Calculated properties

1. Bi2Ti4O11 (space group P-1): mBEEF calculated widest gap near the Fermi level 2.589 eV, calculated gap between filled and empty levels 2.589 eV [measured: Bi2Ti4O11 (monoclinic, C2/c): optical gap = 3.24 eV (powder, UV-Vis diffuse reflectance)]
2. C40 CrSi2 (space group P6222), substitutional Mg on the Si site (Mg(Si)), sublattice concentration 1/18: DD-r²SCANH (remark: doubtful: the moment doesn't fit the electron count, so bands are partly filled on this k-mesh) calculated widest gap near the Fermi level 0.231 eV, calculated gap between filled and empty levels 0.000 eV, net spin moment of the cell 1.25 μB, largest spin moment on one atom 0.462 μB [measured: undoped CrSi2 (P6222): band gap = 0.36 eV (single crystal, indirect, optical)]
3. Ge2Si (space group P21): mBEEF calculated widest gap near the Fermi level 1.020 eV, calculated gap between filled and empty levels 1.020 eV
4. gallium aluminum arsenide Ga5Al2As7 (space group Imm2), substitutional Si on the Ga site (Si(Ga)) (site 3 of 3), sublattice concentration 1/10: DFT-r2SCAN calculated widest gap near the Fermi level 1.074 eV, calculated gap between filled and empty levels 0.000 eV
5. Mg2SiO4 (space group Fd-3m): DD-r²SCANH calculated widest gap near the Fermi level 9.195 eV, calculated gap between filled and empty levels 9.195 eV [measured: Mg2SiO4 (forsterite, Pnma): band gap = 8.8 eV (298 K, approximate value)]
6. WMo2Se3Te3, neutral Se antisite on the Te site (Se(Te)) (next to 2 Mo and 1 W) in a sheet, calculated in a cell of 27 atoms: DFT-PBEsol calculated widest gap near the Fermi level 1.362 eV, calculated gap between filled and empty levels 1.362 eV
7. Ga2Se2Te (space group I41md), S substituting for Se, 1 in 12: MS0 calculated widest gap near the Fermi level 2.095 eV, calculated gap between filled and empty levels 2.095 eV
8. AgGaPtO4 (space group Imma): DFT-HSE06 calculated widest gap near the Fermi level 2.300 eV, calculated gap between filled and empty levels 2.300 eV
9. Zn2SiO4-V (space group Imma), Ga substituting for Zn (site 2 of 3), 1 in 8: r²SCAN+D3(BJ)-ATM calculated widest gap near the Fermi level 2.668 eV, calculated gap between filled and empty levels 0.000 eV [measured: undoped Zn2SiO4 (willemite, R-3): band gap = 5.4 eV]
10. Ba3SiO5 (space group I4/mcm), Mn substituting for Si, 1 in 4: PBE0 calculated widest gap near the Fermi level 3.819 eV, calculated gap between filled and empty levels 3.819 eV, net spin moment of the cell 3 μB, largest spin moment on one atom 2.454 μB
11. tin platinum selenide Sn4PtSe10 (space group P-3m1), neutral Pt antisite on the Sn site (Pt(Sn)) (site 1 of 2), calculated in a cell of 45 atoms: DFT-HSE06 calculated widest gap near the Fermi level 0.572 eV, calculated gap between filled and empty levels 0.572 eV
12. barium mercury sulfide Ba2HgS3 (space group Pnma), substitutional P on the S site (P(S)) (site 3 of 3), with 4.17% phosphorus: DFT-PBEsol calculated widest gap near the Fermi level 0.744 eV, calculated gap between filled and empty levels 0.177 eV
13. Cd5Zn2Te7 (space group R3m): DFT-r2SCAN calculated widest gap near the Fermi level 1.154 eV, calculated gap between filled and empty levels 1.154 eV
14. PtBr2I2 (space group C2/m), substitutional Cr on the Pt site (Cr(Pt)), sublattice concentration 1/5: r²SCAN+rVV10 (remark: doubtful: the moment doesn't fit the electron count, so bands are partly filled on this k-mesh) calculated widest gap near the Fermi level 0.474 eV, calculated gap between filled and empty levels 0.000 eV
15. Ga3AlAs4 (space group R3m): DFT-HSE06 calculated widest gap near the Fermi level 1.546 eV, calculated gap between filled and empty levels 1.546 eV [measured: Ga0.75Al0.25As (alloy, F-43m): band gap = 1.81 eV (film, 300 K, direct, reflectivity)]
16. CdSb6S8I4 (space group P-1): DFT-r2SCAN (remark: doubtful: this method may have relaxed the cell to another structure than the given one) calculated widest gap near the Fermi level 1.530 eV, calculated gap between filled and empty levels 1.530 eV
17. Ge2VF8 (space group C2/m), neutral Ge self-interstitial (Ge(i)), calculated in a cell of 33 atoms: r²SCAN+D3(BJ) (remark: doubtful) calculated widest gap near the Fermi level 0.875 eV
18. yttrium molybdenum oxide Y6MoO12 (space group R-3), substitutional La on the Y site (La(Y)), with 16.7% lanthanum: DD-r²SCANH calculated widest gap near the Fermi level 4.544 eV, calculated gap between filled and empty levels 4.544 eV
19. GeSe2 (space group I-42d): DD-PBE0 calculated widest gap near the Fermi level 2.639 eV, calculated gap between filled and empty levels 2.639 eV [measured: GeSe2 (amorphous, glass): optical gap = 2.24 eV (approximate)]
20. Hg3AsS4Cl (space group P63mc), substitutional I on the Cl site (I(Cl)), sublattice concentration 1/4: DFT-r2SCAN calculated widest gap near the Fermi level 1.798 eV, calculated gap between filled and empty levels 1.798 eV [measured: undoped Hg3AsS4Cl (P63mc): band gap = 2.41 eV (optical absorption)]
21. AgTe3I (space group Pmna), substitutional S on the Te site (S(Te)) (3-fold site), sublattice concentration 1/24: DFT-r2SCAN calculated widest gap near the Fermi level 1.231 eV, calculated gap between filled and empty levels 1.231 eV
22. CaB2N4H16 (space group C2/m), substitutional Si on the B site (Si(B)), sublattice concentration 1/6: DSH calculated widest gap near the Fermi level 5.060 eV, calculated gap between filled and empty levels 3.513 eV, net spin moment of the cell 1 μB, largest spin moment on one atom 0.067 μB
23. tin gallium fluoride SnGaF5 (space group C2/c), substitutional Bi on the Sn site (Bi(Sn)), with 25% bismuth: DFT-HSE06 calculated widest gap near the Fermi level 2.134 eV, calculated gap between filled and empty levels 1.440 eV, net spin moment of the cell 1 μB, largest spin moment on one atom 0.178 μB
24. ZnSiO3 (space group Pnma), neutral O vacancy (4-fold site), 40-atom cell: revM11 calculated widest gap near the Fermi level 8.834 eV, calculated gap between filled and empty levels 8.834 eV
25. Zn7Se6Te (space group Imm2), neutral Cu interstitial, 28-atom cell: DFT-PBEsol calculated widest gap near the Fermi level 0.720 eV, calculated gap between filled and empty levels 0.000 eV
26. NaRhSe2 (space group R-3m), Cr substituting for Rh, 1 in 7: DFT-HSE06 calculated widest gap near the Fermi level 1.617 eV, calculated gap between filled and empty levels 1.617 eV, net spin moment of the cell 3 μB, largest spin moment on one atom 3.140 μB
27. Zn2CrAl3O8 (space group R-3m), neutral Al vacancy, 28-atom cell: DFT-HSE06 (remark: doubtful) calculated widest gap near the Fermi level 1.514 eV
28. ordered CdS0.2Te0.8 (space group Cm): HSE06@PBE calculated widest gap near the Fermi level 0.954 eV, calculated gap between filled and empty levels 0.954 eV
29. ordered Ge0.5Si0.5O2 (space group Pc): mBJ calculated widest gap near the Fermi level 7.024 eV, calculated gap between filled and empty levels 7.024 eV
30. Mg3Zn4O7 (space group C2), neutral O interstitial, 28-atom cell: BEEF-vdW calculated widest gap near the Fermi level 2.075 eV, calculated gap between filled and empty levels 2.075 eV
31. barium lutetium bismuth oxide Ba2LuBiO6 (space group C2/m): DD-r²SCANH calculated widest gap near the Fermi level 4.097 eV, calculated gap between filled and empty levels 4.097 eV
32. ZnGePAs (space group I212121), substitutional Sn on the Ge site (Sn(Ge)), sublattice concentration 1/8: r²SCAN+D3(BJ) calculated widest gap near the Fermi level 1.151 eV, calculated gap between filled and empty levels 1.151 eV